Compound; Symmetry; System; Theory; Remark; Result; observed
fcc Cu; -; -; EAM (force field); -; "aggregate compressional wave velocity V_P 4.753 km s⁻¹; transverse sound velocity v_t of the polycrystalline aggregate 2.318 km s⁻¹; θ_D from the mean sound velocity 340.4 K"; longitudinal speed of sound = 4660 m/s (sheet, grade M-1, acoustic wave velocities), transverse speed of sound = 2325 m/s, or 2.325 km/s (298 K, annealed), Debye temperature = 343 K (fcc)
WSiC2; P3m1; +2.25% shear strain between [11-20] and [0001]; DFT (PBEsol); -; "near-Fermi-level density of states (DOS, window half-width ≈ 0.4 eV) 0.326 states/eV per atom; strain energy per atom 0.497 meV/atom; shear stress τ -0.295 GPa"; -
O3-NaRhO2; R-3m; +0.75% biaxial strain in the (0001) plane; DFT (PBEsol); without LO-TO splitting; highest-frequency Γ mode without LO–TO splitting 509 cm^-1; -
rock-salt RbF; Fm-3m; -3% (110) biaxial strain, out-of-plane dimension fixed; PBE+D4; -; "strain energy per atom 8.859 meV/atom; average in-plane stress (tensile positive) -2.185 GPa"; -
Cd5Be3Te8; Cm; -; PET-OMAD-S (machine-learned potential); without LO-TO splitting; highest-frequency Γ mode without LO–TO splitting 451 cm^-1; -
TaNbV2N4; Pm; -0.75% uniaxial strain parallel to [100]; DFT (PBE); -; "lattice constant a 7.382 angstrom; b lattice parameter 2.877 angstrom; unit-cell parameter c 7.451 angstrom; density 9.119 g/cm3; avg. NN distance r_NN 2.107 angstrom; shortest V–neighbor distance in the first coordination shell 2.061 angstrom"; -
CdMnBi2; P4/nmm; -; DFT (PBEsol); not the ground state; volume 23.9 Å^3/atom; -
PbGe5; P21; -; DFT (PBE); -; volume 24.2 Å^3/atom; -
HfCl4; P2/c; -; PBE+D3(BJ); doubtful; "avg. NN distance r_NN 2.376 angstrom; lattice constant a 6.306 angstrom"; a = 6.327, b = 7.377, c = 6.2 Å (diffraction, on the paper's own axes)
GaAlNP; R3m; -; PET-MAD-S 1.6 (machine-learned potential); -; single-crystal elastic constant C44 55.43 GPa; -
Sc2AlGaO6; Cm; -2.4% biaxial strain in the (010) plane; rSCAN; -; conduction-band effective mass 0.59 m₀; -
Li2CdSnS4; Pmn21; +2.4% biaxial strain in the (001) plane; PET-MAD-S 1.6 (machine-learned potential); -; volume 23.6 Å^3/atom; unstrained Li2CdSnS4 (Pmn21): volume = 22.48 Å³/atom (296 K, diffraction)
Ru2CoNiAl4; R-3m; +3.6% uniaxial strain parallel to [0001]; DFT (PBE); -; volume 12.9 Å^3/atom; -
Co3NiGe4; R3; +0.8% (0001) biaxial strain; BLYP; doubtful: the k-mesh, or the interpolation on it, may be too coarse; near-Fermi-level density of states (DOS, window half-width ≈ 0.2 eV) 0.474 states/eV per atom; -
Sr2HfSnO6; P4/mmm; under 4 GPa pressure; DFT (PBE); -; "lattice constant a 4.106 angstrom; unit-cell parameter c 8.151 angstrom; density 6.870 g/cm3; avg. NN distance r_NN 2.206 angstrom; shortest Sn–neighbor distance in the first coordination shell 2.018 angstrom; maximum first-shell bond length around tin 2.053 angstrom"; -
Ni5Zn4Sn; P4/mmm; -; revTPSS; -; computed bandgap 0.00 eV; -
Mo3C2; P6_3/mmc; -; r2SCAN meta-GGA; -; volume 12.2 Å^3/atom; -
HfTiO4; I41md; -; optB86b-vdW; doubtful: it includes the strain energy of another functional's geometry; formation energy from the elements -3.50 eV per atom; HfTiO4 (orthorhombic alpha-PbO2 type, disordered, Pbcn): formation enthalpy = -2034 kJ/mol (powder, 298 K, oxide-melt solution calorimetry with tabulated oxide enthalpies)
MnFeAuAl; F-43m; using the MnFeNiAl cell parameters; DFT (PBEsol); -; bulk elastic modulus 361 GPa; -
ZrPd2NiGe4; Pm; -; DFT (PBEsol); -; "density 8.383 g/cm3; avg. NN distance r_NN 2.456 angstrom; b lattice parameter 3.750 angstrom; unit-cell parameter c 6.298 angstrom; angle β between the conventional lattice vectors a and c 90.38 deg; mean Pd-site bond distance (CN = 10) 2.784 angstrom"; -
L21 NbRu2Al; -; -; PET-MAD-S 1.6 (machine-learned potential); -; softest optical mode frequency at q = 0 (negative if unstable) 194.9 cm^-1; -
SrCl2; Pnnm; -; SevenNet-0 (machine-learned potential); doubtful; volume 34.4 Å^3/atom; SrCl2 (Fm-3m): volume = 28.23 Å³/atom (diffraction)
AgNbP2; R-3m; -; vdW-DF-C09; -; formation energy from the elements -0.20 eV per atom; -
ordered W0.75Mo0.25O3; P4; -1% (001) biaxial strain; PW91+U; doubtful; hole conductivity effective mass (directional harmonic mean) 6.223 m₀; -